## W3B4 in P-4m2
r2SCAN meta-GGA results
mass per unit volume: 14.59 g/cm^3
ΔE vs. competing phases: 134 meV/atom
E_coh: 7.19 eV/atom
total density of states (TDOS) at EF: 0.38 per eV per atom

## Li2Sr4BiAsTe2 in Pmmn
r2SCAN+rVV10 results
formation energy per atom: -1.46 eV/atom

## ordered TaGe1.5Si0.5(11-22) in P3_112
r2SCAN meta-GGA results
WF: 4.38 eV

## Mg2TlSn2As5 in P1, (01-1) surface
r2SCAN+rVV10 results
remark: perhaps lowered by a distortion
surface formation energy: 0.73 J/m^2

## Cu3O4 in C2/m
r2SCAN meta-GGA results
bulk elastic modulus: 120 GPa

## Co4(H2PO3)(H3PO2)(H2PO2)2Cl5·3H2O in P1
r2SCAN+U+rVV10 results
V/N: 11.6 A^3/atom

## (CO2)5(BCl3) in P1
HSE06 hybrid DFT results
calculated bandgap energy: 6.62 eV

## Nb2WRe5N12 in Amm2
DFT (PBEsol) results
formation energy per atom: -0.40 eV/atom

## CdAl4As4Te in I-4
r2SCAN+rVV10 results
mass per unit volume: 4.33 g/cm^3
ΔE vs. competing phases: 79 meV/atom
E_coh: 3.62 eV/atom

## GaN in P6cc
HSE06 hybrid DFT results
formation energy per atom: -0.36 eV/atom
measured: GaN (P63mc): formation enthalpy -100 kJ/mol, or -0.54 eV/atom

## K3Cu3Mo2S7 in P21
r2SCAN meta-GGA results
mass per unit volume: 3.11 g/cm^3
ΔE vs. competing phases: 30 meV/atom
E_coh: 3.97 eV/atom

## Cs2TeBr2F4 in P-1
r2SCAN meta-GGA results
self-trapping energy for holes: 0.97 eV
single-particle level of the hole polaron measured from the VBM: 2.35 eV

## W2NiRu(010) in Pmmn, spin polarisation off
r2SCAN meta-GGA results
WF: 4.90 eV

## lanthanum arsenate (LaAsO4) in I4_1/amd
HSE06 hybrid DFT results
calculated minimum vertical gap between the valence and conduction bands: 6.19 eV
mass per unit volume: 5.15 g/cm^3
ΔE vs. competing phases: -169 meV/atom

## ordered Li2PdSn0.5Ge0.5 in R3m
r2SCAN+rVV10 results
G: 34 GPa
tensile modulus: 88 GPa

## actinium sulfide (Ac2S3) in Pnma
r2SCAN meta-GGA results
magnetic moment per atom: 0.00 μB/atom

## Nb7Pb2C6 in P-3m1
r2SCAN meta-GGA results
formation energy per atom: -0.52 eV/atom

## LiPa3O8 in Pm-3m, gap: HSE06, wavelength: 589, thickness: 500
an independent-particle absorption spectrum (r2SCAN, shifted to HSE06's gap) results
calculated energy of the absorption threshold above the fundamental gap: 0.70 eV
589 nm refractive index: 2.28
refractive-index anisotropy at 589 nm: 0.000

## Ir2Si in Pnma
r2SCAN meta-GGA results
G: 118 GPa
tensile modulus: 314 GPa

## W12Te2Se11S11 in P31m
r2SCAN+D4 results
V/N: 20.1 A^3/atom

## Mn4AlSb4 in I4/m, element: Li
the filling of voids (a learned potential's choice of filling) results
lithium uptake in atoms per formula unit: 1

## GdAl22O34 in P-1
r2SCAN meta-GGA results
G: 74 GPa
tensile modulus: 193 GPa

## CuBO2(103) in I-42d
r2SCAN meta-GGA results
surface formation energy: 0.54 J/m^2

## K2Zr5Pt4Sn3Bi2Te2 in I-4m2
r2SCAN+rVV10 results
formation energy per atom: -1.00 eV/atom